First-principles data

Q: What does hybrid DFT (HSE06) give for LuZnAlC2 [P3m1]?
A: The calculated bandgap is 1.01 eV.

Task: estimate the hybrid DFT (HSE06) result for spinel CdIn2Se4.
Answer: calculated bandgap 1.14 eV
Experimentally, CdIn2Se4 (α, P-42m) has a band gap of 1.55 eV (indirect, photoconductivity).

Q: What does hybrid DFT (HSE06) give for ZrS2 [P-3m1]?
A: The calculated bandgap is 1.50 eV.
When it is measured, the band gap is 1.7 eV (1T).

Task: estimate the DFT (r2SCAN) result for Al2Mo3O12 [Pbcn].
Answer: calculated bandgap 4.22 eV

Task: estimate the r2SCANh result for Nb8SiO22 [C2].
Answer: calculated bandgap 3.63 eV

Q: What does hybrid DFT (HSE06) give for SrLa2Nb2WO12 [C2/c]?
A: The calculated bandgap is 5.56 eV.

Task: estimate the hybrid DFT (HSE06) result for Mn6TeO12 [R-3].
Answer: calculated bandgap 3.18 eV

Task: estimate the hybrid DFT (HSE06) result for Ca2MgAs2 [Cmc21].
Answer: calculated bandgap 1.94 eV

Q: What does G0W0 with spin-orbit coupling give for Sr4GeSiB4O14 [P1]?
A: The calculated bandgap is 7.38 eV.

Task: estimate the DFT (r2SCAN) result for CsVWO6 [Cc] (no spin).
Answer: calculated bandgap 2.88 eV

Task: estimate the HSE06+D3 result for Cu2S [P63/mmc].
Answer: calculated bandgap 0.00 eV
In experiments on Cu2S (P63/mmc), the band gap is 1.2 eV (hexagonal, p-type).

Task: estimate the hybrid DFT (HSE06) result for pyrochlore Pt2In2O7.
Answer: calculated bandgap 3.83 eV

Q: What does r2SCAN+rVV10 give for Mg3HgTe4 [I-42m]?
A: The calculated bandgap is 1.92 eV.

Q: What does DFT (r2SCAN) give for Tc6IrSi [P-6]?
A: The calculated bandgap is 0.00 eV.

Q: What does hybrid DFT (HSE06) give for TlNbO2Br2 [Amm2]?
A: The calculated bandgap is 3.02 eV.

Q: What does DD-RSH-CAM give for Na6Be3(BO3)4 [R3c]?
A: The calculated bandgap is 7.95 eV.

Task: estimate the HSE06+D3 result for PF3 [I-43d].
Answer: calculated bandgap 7.06 eV

Q: What does hybrid DFT (HSE06) give for CsBa2I5 [Cmcm]?
A: The calculated bandgap is 4.87 eV.

Q: What does hybrid DFT (HSE06) give for AgInGa2As2S2 [Pmc2_1]?
A: The calculated bandgap is 1.25 eV.

Task: estimate the evGW0 result for ZnGa2GeP4 [I-4].
Answer: calculated bandgap 1.89 eV

Q: What does r2SCAN+D4 give for SiTe [P-3m1]?
A: The calculated bandgap is 0.49 eV.
Experimentally, SiTe (amorphous) has an optical gap of 1.24 eV (mobility edge to mobility edge transition, pump-probe reflectivity).

Task: estimate the DFT (r2SCAN) result for La2Pd4Al5 [Fmmm].
Answer: calculated bandgap 0.00 eV

Q: What does DFT (r2SCAN) give for YSc2Al9 [P-3m1]?
A: The calculated bandgap is 0.00 eV.

Task: estimate the QSGW result for tolovkite (IrSbS).
Answer: calculated bandgap 2.15 eV

Task: estimate the HSE06 with spin-orbit coupling result for ZrO2 [P42/nmc].
Answer: calculated bandgap 5.71 eV
As measured, it has a band gap of 5.8 eV (tetragonal).

Q: What does DD-r2SCANH give for RbErMgBr6 [P312] (remark: 4f levels left out)?
A: The calculated bandgap is 7.45 eV.

Q: What does hybrid DFT (HSE06) give for SrLu2H4O2 [I4/mmm]?
A: The calculated bandgap is 1.22 eV.

Q: What does hybrid DFT (HSE06) give for Sr4Zr3O10 [Pbca]?
A: The calculated bandgap is 5.30 eV.

Q: What does DFT (r2SCAN) give for GdCuO2 [Pnma]?
A: The calculated bandgap is 2.59 eV.

Q: What does r2SCAN+U give for NaCuO2 [Cmcm]?
A: The calculated bandgap is 1.03 eV.

Task: estimate the hybrid DFT (HSE06) result for Aurivillius-phase La2Bi2Ti3O12.
Answer: calculated bandgap 3.71 eV

Task: estimate the r2SCAN+rVV10 result for NiPS3 [C2/m].
Answer: calculated bandgap 1.57 eV
In experiments on it, the optical gap is 1.6 eV (monoclinic).